Calculated properties

[PBE] zirconium molybdate (ZrMo₂O₈), two-dimensional crystal, +1% in-plane biaxial strain: energy relative to the unstrained cell = 1.072 meV/atom, mean in-plane stress, positive in tension = 0.815 N/m
[PBEsol] cubic lanthanum aluminate in Pm3̄m, biaxially strained by -1.5% in the (001) plane: volume = 11 Å³/atom [experiment: unstrained LaAlO3 (Pm-3m): volume 11.11 Å³/atom (diffraction)]